Computed values

Task: estimate the PW91 result for Mg<sub>6</sub>S<sub>3</sub>SeTe<sub>2</sub> [P3m1].
Answer: electron effective mass m* 0.23 m_0

Task: estimate the GGA-PBE result for a 2D sheet of PtSe<sub>2</sub> (uniaxial strain of +2.4% in the sheet plane, transverse to the shortest primitive vector, no Poisson relaxation).
Answer: theoretical band-gap energy 1.23 eV

Task: estimate the PBE+D3(BJ) result for ScTaCl<sub>8</sub> [P2] (shear strain of +6.75% between the [010] and [100] directions).
Answer: electron effective mass m* 2.74 m_0

Task: estimate the Tersoff (force field) result for Ge11Si [Cm] (+0.5% biaxial strain in the (010) plane).
Answer: strain energy E<sub>s</sub> 0.648 meV atom⁻¹ and average in-plane stress (tensile positive) 0.900 GPa

Task: estimate the GGA-PBEsol result for B2PN [P-4m2] (-1.6% biaxial strain in the (001) plane) (remark: doubtful: the gap is so narrow that the bands may be inverted).
Answer: harmonic average of the effective mass of holes over crystal directions 0.223 m_0

Q: What does LDA give for HfSnO4 [Pmn21] (at 20 GPa)?
A: The electron effective mass m* is 0.41 m_0.

Q: What does PET-OMat-S (machine-learned potential) give for TaTiN<sub>2</sub> [P-6]?
A: The formation enthalpy is -1.35 eV atom⁻¹.

Q: What does GGA-PBE give for La<sub>5</sub>In<sub>3</sub> [P6<sub>3</sub>/mcm] (remark: doubtful: it relaxed to a cell whose proportions differ from the given one's by over 8%)?
A: The V/N is 34.1 Å³/atom.

Task: estimate the GGA-PBE result for ZnTe [P6<sub>3</sub>mc].
Answer: theoretical band-gap energy 1.09 eV
In the lab, ZnTe (F-43m) shows a band gap of 2.3 eV (300 K).

Task: estimate the MACE-MPA-0 (machine-learned potential) result for CsCl-type NiTi.
Answer: formation enthalpy -0.35 eV atom⁻¹
In experiments on it, the formation enthalpy is -67.7 kJ/mol (B2, 298.15 K, calorimetry).

Task: estimate the r²SCAN result for ordered Sc<sub>0.75</sub>In<sub>0.25</sub>N [Pm-3m].
Answer: formation enthalpy -1.58 eV atom⁻¹

Task: estimate the RPBE result for Ni<sub>4</sub>TiSnO<sub>8</sub> [F-43m] (remark: not the ground state; doubtful: it includes the strain energy of another functional's geometry).
Answer: formation enthalpy -1.19 eV atom⁻¹

Q: What does SevenNet-0 (machine-learned potential) give for NbW3 [Cmmm]?
A: The lowest zone-center optical phonon frequency (negative if imaginary) is 53.38 1/cm.

Task: estimate the GGA-PBE result for Mn<sub>2</sub>CoNi [Pmmm] (+2.4% (010) biaxial strain).
Answer: maximum local spin moment 2.744 μB, strain energy E<sub>s</sub> 6.345 meV atom⁻¹ and average in-plane stress (tensile positive) 4.110 GPa

Q: What does r2SCAN+D3(BJ) give for ordered Mg<sub>0.5</sub>Zn<sub>0.5</sub>SnO<sub>2</sub> [P4mm]?
A: The electron effective mass m* is 0.37 m_0.

Task: estimate the HSE result for WZ InP.
Answer: theoretical band-gap energy 1.30 eV
Experimentally, InP (P63mc) has a band gap of 1.42 eV (nanostructure, 300 K, photoluminescence).